Simulation summary

SevenNet-0 (machine-learned potential) gives Hf4Zr2FeAs2 (space group Amm2) a volume of 19.1 Å³/atom.

PET-OMAD-S (machine-learned potential) predicts that trigonal Ge5Si10C (space group P3m1) (+2% (0001) biaxial strain) has a volume of 20.2 Å³/atom.

LDA+U gives orthorhombic Li8TiSnO8 (space group Amm2) a volume of 10.0 Å³/atom.

As measured, unstrained Na2NiO2 (Cmc21) has a volume of 11.84 Å³/atom (diffraction). DFT (PBEsol) gives orthorhombic Na2NiO2 (space group Immm) (-1.5% (100) biaxial strain) a volume of 11.9 Å³/atom.

hybrid DFT (HSE06) gives tetragonal Ni8B3C (space group P422) a volume of 8.5 Å³/atom.

DFT (r2SCAN) gives hexagonal Sc5Ge3 (space group P63/mcm) (+3% (0001) biaxial strain) a volume of 21.1 Å³/atom.

r²SCAN+rVV10 gives tetragonal Rh3P2 (space group P-4m2) a volume of 13.8 Å³/atom.

hybrid DFT (HSE06) predicts that tetragonal BeMnO2 (space group I-42d) (remark: not the ground state) has a volume of 9.6 Å³/atom.

DFT (r2SCAN) predicts that CaRuFeP2 (space group I-4m2) has a volume of 15.3 Å³/atom.

DFT-LDA gives orthorhombic CFN (space group Imm2) (3 GPa) a volume of 12.0 Å³/atom.

DFT (PBEsol) gives orthorhombic GdAuOS (space group Cmme) a volume of 17.4 Å³/atom.

r²SCAN+D4 gives monoclinic C2H6Hg2O6Se2 (space group C2/c) (6 GPa) a volume of 10.8 Å³/atom.

r²SCAN+D3(BJ) gives triclinic C8H6N2O2Te4 (space group P-1) (+3% (010) biaxial strain) a volume of 15.2 Å³/atom.

r²SCAN+D3(BJ) predicts that SnSc6Te10 (space group R-3m) has a volume of 30.2 Å³/atom.

DFT (PBEsol) gives tetragonal V2B (space group I4/mcm) (10 GPa) a volume of 9.9 Å³/atom.

In the lab, Pt3Te4 (R-3m) at ambient pressure shows a volume of 23.21 Å³/atom (diffraction). PET-OMat-S (machine-learned potential) predicts that mitrofanovite Pt3Te4 (space group R-3m) (1 GPa) has a volume of 24.3 Å³/atom.

PET-OMat-S (machine-learned potential) predicts that tetragonal ZrAgSi2 (space group P4/nmm) has a volume of 17.1 Å³/atom.

r²SCAN+D3(BJ) gives Pd3V2S8 (space group P-3m1) a volume of 22.1 Å³/atom.

Experiment gives SnO (P4/nmm) at ambient pressure a volume of 17.46 Å³/atom (diffraction). PET-OMat-S+D3(BJ) (machine-learned potential) predicts that orthorhombic SnO (tin(II) oxide) (space group Cmce) (2 GPa) has a volume of 16.1 Å³/atom.

MACE-MPA-0 (machine-learned potential) gives triclinic FeCo3Pd (space group P-1) a volume of 12.2 Å³/atom.

DFT (r2SCAN) predicts that Ba4AsI5 (space group Immm) has a volume of 47.3 Å³/atom.

Measurements on Ba2SnO4 (I4/mmm) find a volume of 16.17 Å³/atom (diffraction). PET-OMAD-S (machine-learned potential) predicts that Ruddlesden-Popper dibarium stannate has a volume of 16.3 Å³/atom.

hybrid DFT (HSE06) gives trigonal NaLiZnS2 (space group P3m1) a volume of 18.4 Å³/atom.

DFT (PBEsol) predicts that tetragonal Hg2SnSiP4 (space group I-4) has a volume of 22.9 Å³/atom.

hybrid DFT (HSE06) predicts that hexagonal LuZnGe (space group P63/mmc) (remark: doubtful: it relaxed to a cell whose proportions differ from the given one's by over 8%) has a volume of 19.5 Å³/atom.

MACE-MPA-0 (machine-learned potential) gives In6NSb2PAs2 (space group Cm) (-1.2% biaxial strain in the (001) plane) a volume of 28.0 Å³/atom.

Experiment gives C5FeO5 (C2/c) at ambient pressure a volume of 16.01 Å³/atom (diffraction). r²SCAN+D3(BJ) predicts that monoclinic C5FeO5 (space group C2/c) (0.5 GPa) has a volume of 14.4 Å³/atom.

rVV10 gives triclinic C10H8Cl2AgI2N2 (space group P-1) a volume of 13.7 Å³/atom.

Experiment gives Pt3In (Pm-3m) a volume of 15.86 Å³/atom (diffraction). DFT (PBEsol) gives L12 Pt3In a volume of 15.9 Å³/atom.

HSE06+D3 predicts that C2N4O4Te3 (space group C2/c) (+2.4% uniaxial strain along [010]) has a volume of 19.3 Å³/atom.

DFT (PBEsol) gives orthorhombic Mn2Co3NiAu2N (space group Fmm2) (-2.25% (001) biaxial strain) a volume of 11.3 Å³/atom.

MACE-MPA-0 (machine-learned potential) gives trigonal Ba3ScRu2O9 (space group P-3m1) a volume of 13.8 Å³/atom.